DFT results

GGA-PBE gives NaAgSc2Te2Se2 (space group P4/mmm) a cell parameter a of 5.737 Å and a unit-cell parameter c of 5.907 Å. GGA-PBE predicts that WMoN2 (space group P3m1) has a cell parameter a of 2.937 Å and a unit-cell parameter c of 19.08 Å. GGA-PBE gives molybdenum on a lattice site (Mo_V) in body-centered cubic V (1 in 32) a cell parameter a of 3.001 Å, an average nearest-neighbor distance at the 8-coordinate dopant site of 2.607 Å and a volumetric strain based on volume per atom of 0.460 %. GGA-PBE gives Nb4N5 (space group I4/m) a cell parameter a of 6.891 Å, a unit-cell parameter c of 4.290 Å, a mass density of 7.200 g/cm^3, a ⟨dNN⟩ of 2.115 Å and an average distance d_avg from N to the 4 nearest atoms of 2.156 Å. In the lab, Nb4N5 (I4/m) shows a = 6.853, c = 4.27 Å (powder). GGA-PBE predicts that In2SbAs (space group P-4m2) has a cell parameter a of 4.542 Å, a unit-cell parameter c of 12.79 Å, a mass density of 5.368 g/cm^3, a ⟨dNN⟩ of 2.762 Å and a shortest interatomic distance d_min of 2.714 Å. r²SCAN gives TaN (space group P63/mmc) a cell parameter a of 2.952 Å and a unit-cell parameter c of 5.644 Å. In experiments on it, a = 3.048, c = 4.918 Å (diffraction). GGA-PBEsol gives TiCrN2 (space group P4/mmm) a cell parameter a of 2.940 Å, a unit-cell parameter c of 4.133 Å, a mass density of 5.943 g/cm^3, a ⟨dNN⟩ of 2.067 Å and a shortest interatomic distance d_min of 2.067 Å. PBE+D3(BJ) gives ordered Hf0.5Zr0.5Se3 (space group Pm) a cell parameter a of 5.337 Å, a b lattice parameter of 3.711 Å, a unit-cell parameter c of 9.330 Å, a mass density of 6.739 g/cm^3, a ⟨dNN⟩ of 2.559 Å and a cell angle beta (conventional cell) of 97.44 degrees. GGA-PBEsol gives ruthenium replacing iron (Ru_Fe) in FeNiAs4 (space group R-3m) (1 in 4) a cell parameter a of 4.118 Å, a unit-cell parameter c of 19.43 Å, an average nearest-neighbor distance at the 8-coordinate dopant site of 2.536 Å and a volumetric strain based on volume per atom of 1.566 %. GGA-PBEsol predicts that Sn substituting for In in InAlPAs (space group R3m) (1 in 7) has a cell parameter a of 4.078 Å, a unit-cell parameter c of 20.14 Å, an average nearest-neighbor distance at the 4-coordinate dopant site of 2.585 Å and a volumetric strain based on volume per atom of 0.462 %. GGA-PBEsol gives indium replacing copper (In_Cu) in Ba2LaCu2TaO8 (space group P4/mmm) (1 in 4) a cell parameter a of 4.012 Å, a unit-cell parameter c of 11.93 Å, an average nearest-neighbor distance at the 4-coordinate dopant site of 2.081 Å and a volumetric strain based on volume per atom of 2.986 %. GGA-PBEsol predicts that VTiCN (space group R3m) has a cell parameter a of 2.945 Å and a unit-cell parameter c of 14.50 Å. GGA-PBE gives Pt substituting for Ru in RuCuAl4 (space group P4/nmm) (1 in 4) a cell parameter a of 4.133 Å, a unit-cell parameter c of 11.71 Å, an average nearest-neighbor distance at the 8-coordinate dopant site of 2.577 Å and a volumetric strain based on volume per atom of 0.594 %. r²SCAN gives C40 TaGe2 a cell parameter a of 4.972 Å, a unit-cell parameter c of 6.742 Å, a mass density of 11.26 g/cm^3, a ⟨dNN⟩ of 2.660 Å and an average distance d_avg from Ta to the 10 nearest atoms of 2.792 Å. In experiments on it, a = 4.95, c = 6.74 Å (hexagonal) and the density is 11.28 g/cm³ (CrSi2 type, pycnometric). GGA-PBE gives PbB2SiO6 (space group R-3) a cell parameter a of 4.744 Å and a unit-cell parameter c of 16.50 Å. GGA-PBE gives NaBiO2 (space group C2/c) a cell parameter a of 7.352 Å, a b lattice parameter of 7.307 Å, a unit-cell parameter c of 5.982 Å, a mass density of 6.818 g/cm^3, a ⟨dNN⟩ of 2.219 Å and a cell angle beta (conventional cell) of 126.9 degrees. As measured, NaBiO2 (C2/c) has a = 7.392, b = 7.255, c = 5.882 Å (diffraction, on the paper's own axes). GGA-PBEsol gives indium replacing silicon (In_Si) (site 1 of 2) in PtPdSi2 (space group P21/m) (under -3% of biaxial strain in the (010) plane (on the ordered crystal's own axes), 1 in 16) a cell parameter a of 5.376 Å, a b lattice parameter of 3.731 Å, a unit-cell parameter c of 5.799 Å, an average nearest-neighbor distance at the 8-coordinate dopant site of 2.705 Å and a volumetric strain based on volume per atom of 1.237 %. GGA-PBEsol gives an atomically thin sheet of SnCdO2 a cell parameter a of 4.089 Å, a ⟨dNN⟩ of 2.193 Å, a thickness t measured between outermost atomic centres of 1.725 Å and an average distance d_avg from Cd to the 4 nearest atoms of 2.164 Å. GGA-PBE predicts that Ca2Ge (space group I4/mmm) (under +1.5% of biaxial strain in the (001) plane) has a cell parameter a of 5.174 Å and a unit-cell parameter c of 7.170 Å. r²SCAN gives BaAgBi (space group P63/mmc) a cell parameter a of 4.983 Å, a unit-cell parameter c of 9.347 Å, a mass density of 7.503 g/cm^3, a ⟨dNN⟩ of 3.154 Å and a shortest interatomic distance d_min of 2.877 Å. Experimentally, it has a = 4.942, c = 9.125 Å (293 K, diffraction). GGA-PBEsol gives In5Ga2P7 (space group Cm) a cell parameter a of 7.047 Å, a b lattice parameter of 28.47 Å and a unit-cell parameter c of 4.062 Å. GGA-PBEsol predicts that Si2CO6 (space group C2) has a cell parameter a of 7.565 Å, a b lattice parameter of 4.846 Å and a unit-cell parameter c of 5.096 Å. GGA-PBE gives ordered Sn0.25Ge0.25Si0.5O2 (space group Cmmm) a cell parameter a of 6.207 Å, a b lattice parameter of 6.371 Å and a unit-cell parameter c of 5.785 Å. r²SCAN predicts that rock-salt TaC (space group Fm-3m) has a cell parameter a of 4.463 Å, a mass density of 14.41 g/cm^3, a ⟨dNN⟩ of 2.232 Å and a shortest interatomic distance d_min of 2.232 Å. As measured, it has a = 4.45 Å and a density of 14.5 g/cm³ (fcc).